Crystal & Space group & System & Theory & Remark & net spin moment [μB per atom] & lab value \\
\hline
Ba6Re2N6O & R-3 & - & LDA & - & 0.00 & - \\
monoclinic Hf2Se4Te2V & Cm, #8 & - & HSE06+D3(BJ) & - & 0.17 & - \\
tetragonal FeMn5Pd2 & I4/mmm, #139 & under 1.5 GPa & PBEsol & doubtful & 0.73 & - \\
Mn4CoAl5 & P4/mmm & - & HLE17 & - & 1.19 & - \\
rhombohedral GaO3Ti & R3c, #161 & - & r2SCAN & - & 0.20 & - \\
CrAg3Te4 & P-43m & on the lattice of CrAg3Se4 & HSE06 & - & 0.18 & - \\
tetragonal MnRbTe2 & I-4m2, #119 & - & PBEsol & - & 1.00 & - \\
tetragonal Cs3NiO2 & P4_2/mnm, #136 & - & WC & - & 0.17 & - \\
hexagonal CaCo5 & P6/mmm, #191 & - & LDA & - & 1.30 & - \\
monoclinic Fe3Se4 (triiron tetraselenide) & C2/m, #12 & - & LAK & - & 0.68 & saturation moment per atom 0.1286 μB (powder, experimental value quoted from Lambert-Andron 1969) \\
orthorhombic AlFe14Ge & Cmmm, #65 & - & GAM & - & 2.19 & - \\
tetragonal MnNi4Pt4 & I4/mmm, #139 & - & HSE06 & - & 1.00 & - \\
orthorhombic Co6O16Sr4W & Fmm2, #42 & - & PBE+U & - & 0.00 & - \\
Co3Pt2Fe3 & R-3m & - & r2SCAN & - & 1.99 & - \\
rhombohedral AlO6Sc2V & R3, #146 & - & r2SCAN & - & 0.20 & - \\
triclinic Cl7FeW & P1, #1 & - & vdW-DF2 & - & 0.33 & - \\